Calculated properties

formula & space group & system & theory & remark & result & expt. \\
\hline
LaTaO4 (lanthanum orthotantalate) & Cmc21 & under biaxial strain of +3.6% in the (001) plane & DFT (PBEsol) & - & lattice constant a 4.086 Å; lattice constant b 15.19 Å; lattice constant c 5.438 Å; density 7.553 g/cm³; mean distance to the nearest neighbour 2.040 Å; shortest distance from Ta to its first shell of neighbours 1.924 Å & LaTaO4 (Cmc21): a = 3.931, b = 14.793, c = 5.618 Å (diffraction, on the paper's own axes) \\
AlGa2Sb3Te9 & - & sheet & DFT (PBEsol) & - & lattice constant a 7.093 Å; mean distance to the nearest neighbour 2.845 Å; height between the outermost atoms 6.982 Å & - \\
BaSrHfZrO6 & P2/m & P = 4 GPa & r2SCAN meta-GGA & - & lattice constant a 5.807 Å; lattice constant b 4.152 Å; lattice constant c 5.810 Å; density 7.002 g/cm³; mean distance to the nearest neighbour 2.200 Å; shortest distance from O to its first shell of neighbours 2.057 Å & - \\
Hf3Nb4C3N4 & Cm & uniaxially strained by -1% along [010] & r2SCAN meta-GGA & - & lattice constant a 10.60 Å; lattice constant b 3.160 Å; lattice constant c 9.511 Å; density 10.46 g/cm³; mean distance to the nearest neighbour 2.208 Å; shortest distance from N to its first shell of neighbours 2.166 Å & - \\
BaSrZr2O6 & Pmm2 & +0.75% biaxial strain in the (001) plane & r2SCAN meta-GGA & - & lattice constant a 4.207 Å; lattice constant b 8.412 Å; lattice constant c 4.162 Å; density 5.675 g/cm³; mean distance to the nearest neighbour 2.250 Å; shortest distance from O to its first shell of neighbours 2.070 Å & - \\
K2PbSnBr6 & P4/m & at 4 GPa & DFT-LDA & - & lattice constant a 7.436 Å; lattice constant c 5.570 Å; density 4.763 g/cm³; mean distance to the nearest neighbour 2.870 Å; mean distance from the K site to its 8 nearest neighbours 3.482 Å & - \\
CrSe2 (chromium diselenide) & P-3m1 & uniaxially strained by +2% along [11-20] & rVV10 & - & lattice constant a 3.561 Å; lattice constant c 5.678 Å; density 5.526 g/cm³; mean distance to the nearest neighbour 2.510 Å; shortest distance from Se to its first shell of neighbours 2.510 Å; longest distance from Se to its first shell of neighbours 2.524 Å & unstrained CrSe2 (octahedral coordination, P-3m1): a = 3.399, c = 5.915 Å \\
Mo3WTe8 (molybdenum tungsten telluride) & Imm2 & under biaxial strain of -1% in the (010) plane & r²SCAN+rVV10 & - & lattice constant a 3.511 Å; lattice constant b 28.57 Å; lattice constant c 6.082 Å; density 8.126 g/cm³; mean distance to the nearest neighbour 2.718 Å; shortest distance from Te to its first shell of neighbours 2.717 Å & - \\
face-centered cubic elemental lead & - & - & DFT (PBE) & - & lattice constant a 5.028 Å; density 10.83 g/cm³; mean distance to the nearest neighbour 3.555 Å & a = 4.949 Å (293 K), density 11350 kg/m³ (293 K) \\
MgCd3Zn4O8 (magnesium cadmium zinc oxide) & P3m1 & under biaxial strain of -2% in the (0001) plane & DFT (PBEsol) & - & lattice constant a 6.584 Å; lattice constant c 5.598 Å; density 5.934 g/cm³; mean distance to the nearest neighbour 1.994 Å; shortest distance from Zn to its first shell of neighbours 1.951 Å; longest distance from Zn to its first shell of neighbours 2.028 Å & - \\
ScCu4In3O8 (scandium copper indium oxide) & C2/m & - & DFT (PBE) & - & lattice constant a 11.82 Å; lattice constant b 3.317 Å; lattice constant c 11.53 Å; density 5.746 g/cm³; mean distance to the nearest neighbour 1.941 Å; β of the conventional cell 99.47 ° & - \\
alpha-V2O5 & Pmmn & at 1 GPa & PBE+D3(BJ) & - & lattice constant a 3.546 Å; lattice constant b 11.65 Å; density 3.430 g/cm³; mean distance to the nearest neighbour 1.701 Å; shortest distance from O to its first shell of neighbours 1.595 Å; longest distance from O to its first shell of neighbours 2.051 Å & V2O5 (Pmmn): a = 3.564, b = 11.512, c = 4.368 Å (292 K, diffraction, on the paper's own axes); V2O5 (rhombic, Pmmn) at ambient pressure: density 3.357 g/cm³ (291 K) \\
BiSbS3 & - & sheet & DFT (PBEsol) & - & lattice constant a 3.928 Å; mean distance to the nearest neighbour 2.725 Å; height between the outermost atoms 6.534 Å & - \\
PbCdSSe & R3m & - & DFT (PBEsol) & - & lattice constant a 4.076 Å; lattice constant c 19.92 Å; density 7.485 g/cm³; mean distance to the nearest neighbour 2.815 Å; shortest distance from Se to its first shell of neighbours 2.837 Å; longest distance from Se to its first shell of neighbours 3.008 Å & - \\
Hf2S3Se & - & sheet & r2SCAN meta-GGA & - & lattice constant a 3.679 Å; lattice constant b 6.370 Å; mean distance to the nearest neighbour 2.565 Å; height between the outermost atoms 3.026 Å & - \\
PbCdTe2 (lead cadmium telluride) & I4/mcm & - & r2SCAN meta-GGA & - & lattice constant a 8.092 Å; lattice constant c 7.464 Å; density 7.811 g/cm³; mean distance to the nearest neighbour 3.030 Å & - \\
Nb2O5 (diniobium pentoxide) & Pbam & P = 10 GPa & DFT (PBEsol) & - & lattice constant a 6.115 Å; lattice constant b 7.187 Å; lattice constant c 3.689 Å; density 5.444 g/cm³; mean distance to the nearest neighbour 1.925 Å; mean distance from the Nb site to its 6 nearest neighbours 1.956 Å & Nb2O5 (phase not stated) at ambient pressure: density 4.55 g/cm³ \\
GeSi5N8 & I-4 & under biaxial strain of +1% in the (001) plane & DFT (PBEsol) & - & lattice constant a 6.567 Å; lattice constant c 6.476 Å; density 3.867 g/cm³; mean distance to the nearest neighbour 1.756 Å; shortest distance from Ge to its first shell of neighbours 1.839 Å; longest distance from Ge to its first shell of neighbours 1.839 Å & - \\
LaLuAl2O6 (lanthanum lutetium aluminum oxide) & I-42m & under biaxial strain of -1% in the (001) plane & DFT (PBEsol) & - & lattice constant a 5.178 Å; lattice constant c 7.560 Å; density 7.601 g/cm³; mean distance to the nearest neighbour 1.980 Å; shortest distance from Lu to its first shell of neighbours 2.255 Å; longest distance from Lu to its first shell of neighbours 2.255 Å & - \\
CrVS4 & P-6m2 & -0.75% biaxial strain in the (0001) plane & PBE+D3(BJ) & - & lattice constant a 3.050 Å; lattice constant c 11.72 Å; density 4.064 g/cm³; mean distance to the nearest neighbour 2.304 Å; shortest distance from V to its first shell of neighbours 2.322 Å; longest distance from V to its first shell of neighbours 2.322 Å & - \\
Ga5As3Sb2 & Cm & under biaxial strain of -1.5% in the (001) plane & DFT (PBE) & - & lattice constant a 13.72 Å; lattice constant b 4.144 Å; lattice constant c 10.32 Å; density 5.266 g/cm³; mean distance to the nearest neighbour 2.522 Å; shortest distance from As to its first shell of neighbours 2.486 Å & - \\
In2AlSb3 (indium aluminum antimonide) & P3m1 & - & DFT (PBEsol) & - & lattice constant a 4.527 Å; lattice constant c 11.06 Å; density 5.259 g/cm³; mean distance to the nearest neighbour 2.739 Å & - \\
ε-indium(II) selenide & - & - & PBE+D3(BJ) & - & lattice constant a 4.024 Å; lattice constant c 16.56 Å; density 5.543 g/cm³; mean distance to the nearest neighbour 2.655 Å; shortest distance from In to its first shell of neighbours 2.655 Å; longest distance from In to its first shell of neighbours 2.782 Å & a = 4.005, c = 16.64 Å (X-ray diffraction); InSe (rhombohedral, R3m): density 5.53 g/cm³ \\
SrAgAs (strontium silver arsenide) & P63/mmc & uniaxially strained by +2.4% along [1-100] & DFT-LDA & - & lattice constant a 4.511 Å; lattice constant c 8.118 Å; density 6.380 g/cm³; mean distance to the nearest neighbour 2.804 Å; shortest distance from As to its first shell of neighbours 2.576 Å; longest distance from As to its first shell of neighbours 2.601 Å & unstrained SrAgAs (P63/mmc): a = 4.529 Å (X-ray diffraction) \\
Mn5O8 (manganese oxide) & C2/m & uniaxially strained by -1.2% along [010] & DFT (PBEsol) & doubtful: this method may have relaxed the cell to another structure than the given one & lattice constant a 9.599 Å; lattice constant b 5.590 Å; lattice constant c 4.872 Å; density 5.183 g/cm³; mean distance to the nearest neighbour 1.883 Å; shortest distance from O to its first shell of neighbours 1.854 Å & Mn5O8 (C2/m): a = 10.325 Å (9 K, neutron powder diffraction, on the paper's own axes); unstrained Mn5O8 (monoclinic, C2/m): density 4.85 g/cm³ (293 K) \\
TaNbP2 & Cm & - & DFT (PBEsol) & - & lattice constant a 11.77 Å; lattice constant b 3.309 Å; lattice constant c 6.637 Å; density 8.989 g/cm³; mean distance to the nearest neighbour 2.515 Å; β of the conventional cell 106.3 ° & - \\
MoSeTe & P-6m2 & under biaxial strain of +2.25% in the (0001) plane & rev-vdW-DF2 & - & lattice constant a 3.500 Å; lattice constant c 26.92 Å; density 7.035 g/cm³; mean distance to the nearest neighbour 2.643 Å; shortest distance from Te to its first shell of neighbours 2.730 Å; longest distance from Te to its first shell of neighbours 2.739 Å & - \\
MgCdZn2Te4 (magnesium cadmium zinc telluride) & Cm & - & r2SCAN meta-GGA & - & lattice constant a 14.77 Å; lattice constant b 4.443 Å; lattice constant c 7.767 Å; density 5.142 g/cm³; mean distance to the nearest neighbour 2.693 Å; β of the conventional cell 99.76 ° & - \\
Ta3VO10 (tantalum vanadium oxide) & Pm & under biaxial strain of +0.75% in the (100) plane & DFT (PBEsol) & - & lattice constant a 3.867 Å; lattice constant b 3.812 Å; lattice constant c 12.79 Å; density 6.642 g/cm³; mean distance to the nearest neighbour 1.859 Å; longest distance from Ta to its first shell of neighbours 2.262 Å & - \\
Li8GeO6 & R-3 & - & DFT (PBEsol) & - & lattice constant a 5.331 Å; lattice constant c 14.69 Å; density 3.089 g/cm³; mean distance to the nearest neighbour 1.916 Å; shortest distance from Ge to its first shell of neighbours 1.957 Å; longest distance from Ge to its first shell of neighbours 1.957 Å & - \\
Mo3ReS6Se2 & Cm & - & r²SCAN+D3(BJ) & - & lattice constant a 25.67 Å; lattice constant b 3.193 Å; lattice constant c 5.537 Å; density 6.175 g/cm³; mean distance to the nearest neighbour 2.409 Å; β of the conventional cell 102.4 ° & - \\
Zr3Mo2N5 (zirconium molybdenum nitride) & R-3m & - & DFT (PBEsol) & - & lattice constant a 3.168 Å; lattice constant c 37.87 Å; density 8.109 g/cm³; mean distance to the nearest neighbour 2.212 Å; shortest distance from Mo to its first shell of neighbours 2.191 Å; longest distance from Mo to its first shell of neighbours 2.195 Å & - \\